{"compound": "arsenopyrite (FeAsS)", "system": "(100) in-plane biaxial strain of +2%, no out-of-plane cell relaxation", "method": "DFT (PBE)", "remark": "doubtful", "reciprocal of the direction-averaged inverse hole effective mass [m₀]": 1.718}
{"compound": "Bi3AsSeTe5", "space_group": "Cm", "method": "r2SCAN meta-GGA", "As-site bond length averaged over the 6 nearest neighbours [Å]": 3.003}
{"compound": "SrZrO3", "space_group": "Amm2", "method": "DFT (PBEsol)", "mean atomic volume [Å3/atom]": 14.2, "experimental value": "SrZrO3 (Pnma): volume = 13.79 Å³/atom (diffraction)"}
{"compound": "NiCu9", "space_group": "P-6m2", "system": "+2% uniaxial strain along [11-20]", "method": "DFT (PBEsol)", "remark": "doubtful", "strain energy [meV per atom]": 2.790}
{"compound": "SrZnOsO4", "space_group": "I4mm", "method": "DFT (PBE)", "remark": "doubtful: it includes the strain energy of another functional's geometry", "ΔE_f [eV atom⁻¹]": -1.34}
{"compound": "HfMoSi (hafnium molybdenum silicide)", "space_group": "Pnma", "method": "DFT (PBEsol)", "mean atomic volume [Å3/atom]": 16.2}
{"compound": "zincblende CdS", "space_group": "F-43m", "system": "ε = +2% along [001], all other strain components zero", "method": "DFT (PBEsol)", "remark": "doubtful", "static dielectric constant": 10.3, "experimental value": "unstrained CdS (hexagonal, P63mc): static permittivity = 9.1 (298 K)"}
{"compound": "ScGa3Al4N8 (scandium gallium aluminum nitride)", "space_group": "Cm", "method": "DFT (PBEsol)", "ΔE_f [eV atom⁻¹]": -1.17}
{"compound": "L12 ScAl3", "space_group": "Pm-3m", "method": "DFT-LDA", "mean density of states in a window of roughly ±0.2 eV centred on E_F [states/eV per atom]": 0.316, "average band velocity magnitude at E_F [10⁵ m/s]": 7.331}
{"compound": "Fe-Ni compound Fe3Ni2", "space_group": "C2/m", "method": "r2SCAN meta-GGA", "mean density of states in a window of roughly ±0.2 eV centred on E_F [states/eV per atom]": 0.817, "DOS spin polarization near E_F [%]": -68.58, "maximum local spin moment [μ_B]": 2.790, "experimental value": "Fe0.6Ni0.4 (alloy, Fm-3m): ordered moment = 2.44 μB (polycrystal, for Fe, 298 K, disordered, neutron scattering)"}
{"compound": "CoPtSi4 (cobalt platinum silicide)", "space_group": "I41/amd", "system": "lattice parameters set to CoNiSi4 values", "method": "DFT (PBE)", "mean density of states in a window of roughly ±0.4 eV centred on E_F [states/eV per atom]": 0.187}
{"compound": "YSc4GaN6 (yttrium scandium gallium nitride)", "space_group": "C2", "method": "SevenNet-l3i5 (machine-learned potential)", "lowest q = 0 optical phonon frequency ν_opt (minus sign if imaginary) [cm-1]": 70.02}